Compound, Space group, Case, experiment, Theory, Result
Y2ScAu, Imm2, "(010) surface, 7.6 Å film", -, r²SCAN, ⟨d_NN⟩ 2.905 angstrom; z_max − z_min of the slab's atomic positions 5.618 angstrom; shortest nearest-neighbor distance 2.775 angstrom
LiTiSi2O6 clinopyroxene(110) surface, C2/c, 12.6 Å thick film, -, r²SCAN, net spin moment 0.1 μB per atom
HfZr4N4, I4/m, -, -, r²SCAN, electronic DOS in a window of about ±0.4 eV centered on the Fermi energy 0.390 states/eV per atom
Ta2Ni3, P4/nmm, -, -, r2SCAN+rVV10, electronic DOS in a window of about ±0.2 eV centered on the Fermi energy 0.433 states/eV per atom
zinc-blende BP, F-43m, -, "refractive index = 3.26 (at 514.5 nm, 298 K, Brewster angle)", LAK, onset of the high-absorption region (α ≥ 10/μm) 3.841 eV; reflectance R at λ = 589 nm 25.02 %; refractive index at a wavelength of 589 nm 3.002; optical extinction coefficient at a wavelength of 589 nm 0.000; refractive index at a wavelength of 193 nm 5.619; optical extinction coefficient at a wavelength of 193 nm 2.849
Ba4GeP, P4/mmm, "Cl(P) defect, 1-in-4 replacement", -, PBEsol, electronic DOS in a window of about ±0.4 eV centered on the Fermi energy 0.711 states/eV per atom
Cs2AuCdO, P-1, "V(Cd)× defect, supercell of 30 atoms", -, r²SCAN, electronic DOS in a window of about ±0.4 eV centered on the Fermi energy 0.184 states/eV per atom
WMoS4, R3m, -, "WMoS4 (alloy, P63/mmc): band gap = 1.4 eV (photoluminescence at ambient conditions)", PBE0, calculated widest gap in the density of states around E_F 1.875 eV; calculated HOMO-LUMO energy gap ΔE_HL 1.875 eV